Simulation summary

Crystal	Symmetry	System	Theory	Remark	Result	experimental value
tetragonal Ta2NbNi	P4/mmm	-	r2SCAN	-	mean atomic volume 16 Å³ per atom	-
tetragonal CaRuNiGa2	I-4m2	-	r2SCAN	doubtful	ω_p ∥ c 1.043 eV; bulk resistivity × MFP, c direction 159.9 10⁻¹⁶ Ω m²	-
orthorhombic discandium carbide	Pnnm	-	r2SCAN	-	mean atomic volume 17 Å³ per atom	-
tetragonal Mg2PdAg	P4/mmm	-	LDA (VWN)	-	calculated band gap 0.0 eV	-
orthorhombic ordered Zr0.5Ti0.5VN2	Pmmm	-	SevenNet-l3i5 (machine-learned potential)	-	lowest optical-branch frequency at the BZ center (negative for an imaginary mode) -29.96 cm-1	-
anti-CdCl2-type diyttrium carbide	-	under +1.5% shear between [11-20] and [1-100]	HSE06	without LO-TO splitting	highest Γ-point phonon frequency 402 cm-1	-
orthorhombic In2AlBSb4	Amm2	-	r²SCAN+D4	doubtful: it includes the strain energy of another functional's geometry	enthalpy of formation 0.1 eV atom⁻¹	-
hexagonal ScPdGe	P-62m	using the TiPdGe cell parameters	HSE06	-	calculated band gap 0.0 eV	unstrained ScPdGe (P-62m): band gap 0 eV (a metal, no gap)
rhombohedral Ba2FeLi	R3m	-	LDA	doubtful: it includes the strain energy of another functional's geometry	enthalpy of formation 0.6 eV atom⁻¹	-
Sn6PbSi3	R3m	-	PET-OMAD-S (machine-learned potential)	-	enthalpy of formation 0.2 eV atom⁻¹	-
1T-vanadium diselenide	P-3m1	+2% axial strain in the [0001] direction	r²SCAN+D3(BJ)	without LO-TO splitting	highest Γ-point phonon frequency 318 cm-1	-
orthorhombic ZnCu2SiS4	-	-	PBEsol	-	lowest optical-branch frequency at the BZ center (negative for an imaginary mode) 63.11 cm-1	-
cubic Mo6PtCu	Pm-3	-	PET-OMAD-S (machine-learned potential)	-	K_0 250 GPa	-
InSnSb	P3m1	-	LDA	-	mean atomic volume 28 Å³ per atom	-
rhombohedral Sr2RuGa	R3m	pressure: 3 GPa	HSEsol	-	lowest optical-branch frequency at the BZ center (negative for an imaginary mode) 80.57 cm-1	-
tetragonal TiVCo2P2	P-4m2	-	PBEsol	-	calculated band gap 0.0 eV	-
monoclinic Ca2PbCl6	C2/m	-	LDA	-	enthalpy of formation -2.2 eV atom⁻¹	-
trigonal ordered Sn0.25Ge1.75C	P3m1	-0.5% axial strain in the [11-20] direction	r2SCAN	-	calculated band gap 0.0 eV	-
cubic LiRuPdIn	F-43m	-	PET-OMat-S (machine-learned potential)	-	K_0 116 GPa	-
cubic ScHfRuCu	F-43m	-	WC	-	DOS near E_F (about ±0.2 eV) 0.616 states/eV per atom; mean Fermi velocity ⟨v_F⟩ 4.376 10⁵ m/s	-
Ag2ZnSiS4	I-4	+1.6% uniaxial strain along [110], other dimensions held	HISS	-	calculated min. direct gap 3.554 eV; E_strained − E_unstrained 1.729 meV atom⁻¹; axial stress under uniaxial loading (tensile positive) 1.625 GPa	unstrained Ag2ZnSiS4 (monoclinic, Pc): band gap 3.28 eV (direct)
La2Rh	R-3m	-1.6% biaxial strain in the (0001) plane	PET-MAD-S 1.6 (machine-learned potential)	-	E_strained − E_unstrained 4.025 meV atom⁻¹; mean biaxial stress (tension positive) -1.179 GPa	-
hexagonal SrAu3Ga2	P6/mmm	-	HSE06	-	enthalpy of formation -0.5 eV atom⁻¹	-
triclinic ordered AgGaSe0.5S0.5Te	P1	-	HSE06	-	enthalpy of formation -0.5 eV atom⁻¹	-
trigonal Pd2PtIn3	P-3m1	-	BEEF-vdW	-	DOS near E_F (about ±0.2 eV) 0.400 states/eV per atom	-
trigonal LaScNi2Sn2	P-3m1	pressure: 3 GPa	LDA	-	DOS near E_F (about ±0.2 eV) 0.496 states/eV per atom	-
orthorhombic iron monoboride	Cmcm	under +6.75% shear between [100] and [001]	HSE12s	-	magnetization M 1.5 μB per atom	unstrained FeB (FeB type, Pnma): saturation moment per atom 0.56 μB (bulk magnetic measurements)
monoclinic ordered Sr0.5Ca0.5O2	P2/c	-	BLYP+D3(BJ)	-	enthalpy of formation -2.4 eV atom⁻¹	-
tetragonal MgAg2SiTe4	I-42m	-1% (100) biaxial strain	HSE06	-	calculated min. direct gap 1.403 eV; E_strained − E_unstrained 0.860 meV atom⁻¹; mean biaxial stress (tension positive) -0.441 GPa	-
Mg2Zn3S4Se	I-4m2	-	PBE0	-	c33 90.77 GPa; c44 33.80 GPa; ν (Hill average) 0.325; v_L (polycrystal) 5.402 km/s; transverse sound velocity v_t of the polycrystalline aggregate 2.753 km/s; Debye temperature from elastic constants 329.7 K	-
La6As2SbBi3	C2/m	-	PBEsol	-	mean atomic volume 33 Å³ per atom	-
tetragonal Ba2IrZnN	P4/mmm	-	r2SCAN	without LO-TO splitting	highest Γ-point phonon frequency 791 cm-1	-